DFT results

PBEsol run on B19′ NiTi, +2% [100] uniaxial strain finished: unit-cell parameter b = 3.952 Å, cell length c = 4.713 Å, calculated density = 6.631 g/cm3, mean NN distance = 2.499 Å, average transverse strain = -0.661 % [lab value: NiTi (P21/m): a = 2.884, b = 4.11, c = 4.665 Å (10 K, powder neutron diffraction, on the paper's own axes); unstrained NiTi (martensite, P21/m): density = 6.45 g/cm³ (typical value for wire)]
r2SCAN run on LiAuP2 (C2/m, No. 12) finished: unit-cell parameter b = 3.253 Å, cell length c = 5.648 Å, calculated density = 5.787 g/cm3, mean NN distance = 2.357 Å, β (conventional cell) = 115.7 deg
rVV10 run on α-O, pressurized to 1.5 GPa (remark: doubtful) finished: unit-cell parameter b = 4.986 Å, mean NN distance = 1.226 Å, min. O–1NN distance = 1.226 Å, largest O–ligand distance in the first coordination shell = 1.226 Å, volume change = -14.67 %
r2SCAN run on ε-Bi2O3 (Pccn, No. 56) finished: unit-cell parameter b = 12.69 Å, cell length c = 5.603 Å, calculated density = 8.514 g/cm3, mean NN distance = 2.111 Å, average distance d_avg from Bi to the 5 nearest atoms = 2.301 Å [lab value: a = 4.955, b = 12.73, c = 5.585 Å (293 K, diffraction, on the paper's own axes); Bi2O3 (α, P21/c): density = 9.39 g/cm³]
HSE06+D3 run on SbF3 (Ama2, No. 40), pressurized to 2 GPa finished: unit-cell parameter b = 7.188 Å, cell length c = 4.773 Å, calculated density = 4.910 g/cm3, mean NN distance = 1.982 Å, min. F–1NN distance = 1.980 Å, largest F–ligand distance in the first coordination shell = 1.990 Å [lab value: SbF3 (Ama2): a = 7.26, b = 7.46, c = 4.95 Å (diffraction, on the paper's own axes); SbF3 (Ama2) at ambient pressure: density = 4.38 g/cm³ (288 to 298 K)]
r2SCAN+D3(BJ) run on SOCl2 (P2_1/m, No. 11) (remark: doubtful) finished: unit-cell parameter b = 10.29 Å, cell length c = 4.383 Å
r2SCAN run on Sr2HgO2Cl2 (C2/m, No. 12) finished: unit-cell parameter b = 3.974 Å, cell length c = 7.666 Å, calculated density = 5.140 g/cm3, mean NN distance = 2.436 Å, β (conventional cell) = 121.6 deg
r2SCAN run on HgMoO4 (C2/c, No. 15) finished: unit-cell parameter b = 6.136 Å, cell length c = 5.139 Å, calculated density = 7.241 g/cm3, mean NN distance = 1.845 Å, β (conventional cell) = 111.6 deg, min. O–1NN distance = 1.721 Å [lab value: a = 11.282, b = 6.055, c = 5.154 Å (structure determination, on the paper's own axes)]
PBEsol run on Zn2P (C2/m, No. 12) finished: unit-cell parameter b = 3.166 Å, cell length c = 10.78 Å, calculated density = 5.786 g/cm3, mean NN distance = 2.491 Å, average distance d_avg from Zn to the 6 nearest atoms = 2.621 Å
r2SCAN run on GeS2 (Fdd2) finished: unit-cell parameter b = 22.70 Å, calculated density = 2.706 g/cm3, mean NN distance = 2.226 Å [lab value: a = 11.66, b = 22.34, c = 6.86 Å (diffraction, on the paper's own axes), density = 2.94 g/cm³ (orthorhombic, 287 K)]
r2SCAN run on Au4AgSn3 (Pmm2, No. 25) (remark: doubtful: two programs disagree under PBEsol) finished: unit-cell parameter b = 5.656 Å, cell length c = 7.276 Å
r2SCAN run on HgZn2SeTe2 (P2, No. 3) (remark: doubtful: two programs disagree under PBEsol) finished: unit-cell parameter b = 9.730 Å
HSE06+D3 run on H2HgF4 (C2/m, No. 12), pressurized to 1.5 GPa (remark: doubtful: two programs disagree under rVV10) finished: unit-cell parameter b = 4.341 Å, cell length c = 3.742 Å, min. Hg–1NN distance = 2.168 Å, largest Hg–ligand distance in the first coordination shell = 2.168 Å, volume change = -6.131 %
rVV10 run on BrCl (Cm, No. 8) (remark: doubtful) finished: unit-cell parameter b = 6.886 Å
PBEsol run on RbVCl6 (C2/m, No. 12) (remark: doubtful) finished: unit-cell parameter b = 6.969 Å
HSE06+D3 run on PSF3 (Pmn2_1, No. 31), pressurized to 0.5 GPa finished: unit-cell parameter b = 5.873 Å, calculated density = 2.145 g/cm3, mean NN distance = 1.601 Å, min. P–1NN distance = 1.537 Å, largest P–ligand distance in the first coordination shell = 1.537 Å